With r²SCAN, we obtain for B2 CuSc a single-crystal elastic constant C44 of 50.45 GPa, a ν_VRH of 0.303, an isotropic aggregate VP of 5.370 km/s, a transverse sound velocity vt of the polycrystalline aggregate of 2.853 km/s and a Debye temperature from elastic wave velocities of 369.0 K.
With r²SCAN, we obtain for monoclinic AsIn4P2Sb in Pm (+0.75% uniaxial strain parallel to [001]) a computed band gap of 0.00 eV.
With MACE-MPA-0 (machine-learned potential), we obtain for tetragonal AgBr4CuRb in P4/nmm a ΔHf of -0.79 eV per atom.
Calculations on cubic perovskite CsCdF3 in Pm-3m with PBE+D4 (remark: without LO-TO splitting) yield a highest Γ-point phonon frequency of 358 1/cm.
Calculations on BiSbTe3 in R3m (+1.5% uniaxial strain along [1-100]) with PBE+D4 yield a volume per atom of 33.1 Å3/atom.
Calculations on rhombohedral C5PbSi4 in R3m with GGA-PBE yield a lattice parameter a of 3.219 Å, a lattice parameter c of 39.97 Å, a mass density of 5.272 g/cc and a mean nearest-neighbour distance of 1.913 Å.
With GGA-PBEsol, we obtain for cubic O7TeZn4 in F-43m a ΔHf of -1.28 eV per atom.
With GGA-PBE, we obtain for trigonal AlAs3Sb2 in P3m1 a mass density of 4.223 g/cc, a mean nearest-neighbour distance of 2.604 Å, a lattice parameter a of 3.991 Å, a lattice parameter c of 14.12 Å and an average nearest-neighbor distance at the 4-coordinate Sb site of 3.033 Å.
With rev-vdW-DF2, we obtain for monoclinic Mo4SSe3Te4 in Pm a reciprocal of the direction-averaged inverse hole effective mass of 1.161 m_0.
With TPSS, we obtain for monoclinic C5Si4Ta in Cm a density of states N(E) averaged over approximately EF ± 0.2 eV of 0.304 states/eV per atom.
Calculations on Fe2Co3PtNi2 in Pmmm with GGA-PBEsol yield a volume per atom of 11.3 Å3/atom.
Calculations on hexagonal C2SiTi in P6_3mc with GGA-PBEsol (remark: doubtful) yield a static dielectric constant of 24.4.
With B3PW91, we obtain for wurtzite InSb in P6_3mc (remark: doubtful: the run may have ended in a false, metastable or unconverged electronic or spin state) a computed band gap of 0.37 eV. In experiments on InSb (zincblende, F-43m), the band gap is 0.17 eV (300 K).
With GGA-PBEsol, we obtain for ZrSi in Cmmm a volume per atom of 17.5 Å3/atom. In the lab, ZrSi (Cmcm) shows a volume of 17.49 Å³/atom (diffraction).
Calculations on WMoCo6 in P-6m2 with GGA-PBEsol yield a density of states N(E) averaged over approximately EF ± 0.2 eV of 0.780 states/eV per atom, a spin polarization near the Fermi level of -3.85 % and a largest atomic spin magnetic moment of 0.323 μB.
With GGA-PBE, we obtain for Mo in Im-3m (-0.75% biaxial strain in the (001) plane) a mass density of 10.22 g/cc, a mean nearest-neighbour distance of 2.726 Å, a distance from molybdenum to the closest atom in its first coordination shell of 2.726 Å, a first-shell Mo bond distance (max.) of 2.726 Å and an out-of-plane strain normal to (001) of 0.479 %. In the lab, unstrained Mo (Im-3m) shows a density of 10.1 g/cm³ (293 K).
With HSE, we obtain for ilmenite NaO3Sb in R-3 ((0001)-plane biaxial strain: -0.5%) a computed band gap of 4.60 eV. In experiments on unstrained NaO3Sb (ilmenite, R-3), the band gap is 3.6 eV.
Calculations on Mg2CdHgTe4 in Cm (+1.5% biaxial strain in the (001) plane) with HSE06@PBE yield a computed band gap of 1.66 eV.
Calculations on CoNi3 in I4/mmm (+2% uniaxial strain along [001]) with MACE-MPA-0 (machine-learned potential) yield an E_strain of 2.734 meV/atom and a tension-positive uniaxial stress of 4.078 GPa.
Calculations on orthorhombic AgLiS2 in Pnnm (+0.75% uniaxial strain parallel to [001]) with GGA-PBEsol yield a lattice parameter a of 6.068 Å, a lattice parameter b of 6.633 Å, a lattice parameter c of 3.575 Å, a mass density of 4.130 g/cc, a mean nearest-neighbour distance of 2.438 Å and a distance from silver to the closest atom in its first coordination shell of 2.392 Å.
Calculations on a sheet of GeS4Sn (keeping the GeSnSe4 lattice) with GGA-PBEsol yield a computed band gap of 1.03 eV.
Calculations on orthorhombic MoN3P in Amm2 with GGA-PBE (remark: doubtful) yield a density of states N(E) averaged over approximately EF ± 0.2 eV of 0.177 states/eV per atom.
Calculations on monoclinic PtTe4V in C2/m with optB88-vdW yield a magnetic moment per atom of 0.24 μB/atom.
With GGA-PBEsol, we obtain for tetragonal CrNbO4 in I-4m2 (remark: doubtful) a density of states N(E) averaged over approximately EF ± 0.2 eV of 0.108 states/eV per atom and a spin polarization near the Fermi level of 62.64 %.
Calculations on monoclinic As2In8P3Sb3 in Pm with SevenNet-0 (machine-learned potential) yield an isotropic shear modulus μ (Hill approximation) of 13.72 GPa, a polycrystalline Young's modulus (Hill) of 37.00 GPa, a ν_VRH of 0.348, a Vickers hardness (empirical model) of 2.072 GPa, an isotropic aggregate VP of 3.386 km/s and a transverse sound velocity vt of the polycrystalline aggregate of 1.634 km/s.
With GGA-PBE, we obtain for orthorhombic NaO5V2 in Cmcm a magnetic moment per atom of 0.12 μB/atom.
With GGA-PBEsol, we obtain for AuPd3In4 in P3m1 a volume per atom of 18.9 Å3/atom.
With r²SCAN, we obtain for trigonal Al3In3N5P in P3m1 ((0001)-plane biaxial strain: +1.6%) (remark: doubtful) an E_strain of 4.602 meV/atom.
Calculations on monoclinic Ge7Si9 in Pm ((010) biaxial strain, ε∥ = +2.4%, ε⊥ = 0) with GGA-PBEsol yield a reciprocal of the direction-averaged inverse hole effective mass of 0.135 m_0 and a mean in-plane normal stress in the tension-positive convention of 4.513 GPa.
With GGA-PBE, we obtain for orthorhombic O8Sn3Ti in C222 a computed band gap of 2.38 eV.
Calculations on trigonal S2Ti in P-3m1 ((0001)-plane biaxial strain: -1.5%) with PBE+D3(BJ) yield a computed band gap of 0.00 eV. Experimentally, unstrained S2Ti (1T, P-3m1) has a band gap of 0.17 eV.
Calculations on defect chalcopyrite CdIn2Te4 (+0.8% uniaxial strain parallel to [001]) with SevenNet-l3i5 (machine-learned potential) yield a volume per atom of 37.5 Å3/atom. Experimentally, unstrained CdIn2Te4 (I-4) has a volume of 34.10 Å³/atom (diffraction).